compound	space group	system	method	volume [Å³ per atom]	experiment
Hf2 O8 Ti1 V1	No. 59	-	GGA-PBEsol	11	-
As1 In4 P2 Sb1	No. 25	-	PET-OMat-S (machine-learned potential)	30	-
Rh1 Sn1	No. 198	at 1.5 GPa	r²SCAN	17	Rh1 Sn1 (P213) at ambient pressure: volume = 16.92 Å³/atom (diffraction)
Ca2 O4 Sn1	No. 55	biaxially strained by +1.5% in the (010) plane	HSE	13	unstrained Ca2 O4 Sn1 (Pbam): volume = 13.02 Å³/atom (diffraction)
Cd1 In2 O6 Si1	No. 146	-	GGA-PBEsol	11	-
As2 S3	No. 11	-	r2SCAN+D3(BJ)	22	As2 S3 (P21/c): volume = 23.14 Å³/atom (diffraction)
C3 In4	No. 166	+3% axial strain in the [11-20] direction	GGA-PBEsol	17	-
Cu1 In3 Sb2 Te2	No. 115	-	PET-OMAD-S (machine-learned potential)	32	-